First-principles data

rock-salt ScSb [Fm-3m]; DFT (LDA); volume 23.6 Å³ per atom [observed: volume = 25.14 Å³/atom (diffraction)]
B2 AuLu [Pm3̄m], +1.5% (001) biaxial strain; DFT (PBEsol); volume 21.4 Å³ per atom [observed: unstrained AuLu (Pm-3m): volume = 21.35 Å³/atom (diffraction)]
zinc-blende aluminum arsenide; DFT (LDA); bulk modulus 76 GPa [observed: bulk modulus = 78.1 GPa]
GaYN2 [P-4m2]; PBE0@PBE; calculated smallest direct gap 3.638 eV
Cu₂MoTi [Pmmm]; DFT (PBEsol); Poisson's ratio (Hill average) 0.349; longitudinal speed of sound in a polycrystal 5.590 km/s; transverse speed of sound in a polycrystal 2.691 km/s; elastic Debye temperature 379.3 K
tungsten aluminum boride [Cmcm]; DFT (PBEsol) (remark: without LO-TO splitting); highest zone-center phonon frequency 750 cm⁻¹
Re₂W₃ [R3̄m]; optB88-vdW; density of states within about 0.2 eV of the Fermi level 0.720 states/eV per atom
ordered Ga₀.₅Al₀.₅N [R3̄m]; LAK; calculated smallest direct gap 3.824 eV
CaCuS2 [P4/mmm]; DFT (PBEsol); volume 19.3 Å³ per atom
CsBr2F [P4/mmm], +1% biaxial strain in the (001) plane; AM05; energy relative to the unstrained cell 0.607 meV/atom; mean in-plane stress, positive in tension 0.261 GPa
wurtzite gallium nitride; PBEsol on HSE06 bands + spin-orbit coupling; electron mobility at 300 K (mean over directions) 1602 cm²/(V s); electron mobility at 300 K (in the basal plane) 1655 cm²/(V s); electron mobility at 300 K (along c) 1498 cm²/(V s); hole mobility at 300 K (mean over directions) 59.85 cm²/(V s); hole mobility at 300 K (in the basal plane) 64.88 cm²/(V s); hole mobility at 300 K (along c) 49.77 cm²/(V s) [observed: electron mobility = 1000 cm²/(V s) (bulk), electron mobility = 900 cm²/(V s) (2H, 1e+16 carriers per cm³, 300 K, n-type, donor doping 1e16 cm-3), electron mobility = 900 cm²/(V s) (2H), hole mobility = 30 cm²/(V s) (wurtzite, 300 K), hole mobility = 30 cm²/(V s) (wurtzite), hole mobility = 30 cm²/(V s) (wurtzite, highest value)]
chalcopyrite silver indium sulfide [I4̄2d]; PET-OMAD-S (machine-learned potential) (remark: without LO-TO splitting); highest zone-center phonon frequency 311 cm⁻¹